| formula | symmetry | case | functional | remark | calculated lowest direct band-gap energy E<sub>dir</sub> [eV] | experiment |
|---|---|---|---|---|---|---|
| MgB2H8 | P42nm | +0.5% biaxial strain in the (100) plane | HSE06@PBE | - | 6.648 | - |
| Pb<sub>3</sub>CdCs<sub>4</sub>Br<sub>12</sub> | Im-3m | - | LDA | - | 2.289 | - |
| MgCd2ZnO4 | Pm | +2% uniaxial strain along [001] | HSE06@PBE | - | 2.005 | - |
| trigonal KMgBiH6 | P3m1 | - | HSE06 | - | 3.906 | - |
| rock-salt BaO | - | - | PBE0@PBE | - | 4.304 | smallest direct gap 3.98 eV (NaCl type, single crystal, 2 K, direct gap at X point) |
| ordered Mg<sub>0.5</sub>Zn<sub>0.5</sub>O | R-3m | - | HSEsol | - | 4.718 | Mg0.5Zn0.5O (alloy, P63mc): band gap 4.5 eV (film) |
| Nb<sub>2</sub>Pd<sub>3</sub>S<sub>8</sub> | Pbam | constrained to the Pd<sub>3</sub>Nb<sub>2</sub>Se<sub>8</sub> lattice | r²SCAN+rVV10 | doubtful: a control may not isolate what it is meant to, or may not be quite as described | 1.191 | - |
| LuLi<sub>2</sub>Cl<sub>5</sub> | I4/m | -2.25% strain along [110], no Poisson relaxation | WC | - | 4.434 | - |
| AlBP<sub>2</sub> | - | isolated sheet | PBE | - | 1.797 | - |
| ordered MgCl<sub>1.5</sub>Br<sub>0.5</sub> | P3m1 | - | LDA | - | 4.239 | - |
| ordered Ga<sub>0.25</sub>Al<sub>0.75</sub>As | Pm | shear strain of +0.75% between the [001] and [100] directions | TASK | - | 2.106 | unstrained Ga0.25Al0.75As (alloy, F-43m): smallest direct gap 2.42 eV (300 K, Schottky barrier photoresponse) |
| PbRb<sub>2</sub>O<sub>3</sub> | Cmc2<sub>1</sub> | - | HSE06@PBE | - | 2.649 | - |
| SnGeSe2 | Pmc21 | on the lattice of SnGeS2 | LDA | - | 0.555 | - |
| GaInPAs | I2<sub>1</sub>2<sub>1</sub>2<sub>1</sub> | - | HSE06@PBE | - | 1.129 | - |
| BaSrHf2O6 | Fm-3m | -3.6% biaxial strain in the (001) plane | PBE | - | 3.568 | - |
| Sr2ZrTiO6 | I4/m | -2.25% uniaxial strain along [110] | PBEsol | - | 2.745 | - |